Simulation summary

According to derived from HSE06 and from r²SCAN's bands with HSE06's correction to the gap (with spin-orbit coupling), Be1 Cd1 Ge1 Se4 in I-4 (temperature: 300, carriers: holes, doping: 19) has a computed band gap with SOC of 2.66 eV.
According to r²SCAN's bands with HSE06's correction to the gap (with spin-orbit coupling), Ag1 Al1 Te2 in P-4m2 (temperature: 300, carriers: holes, doping: 19) has a computed band gap with SOC of 1.29 eV. In experiments on Ag1 Al1 Te2 (I-42d), the band gap is 2.35 eV.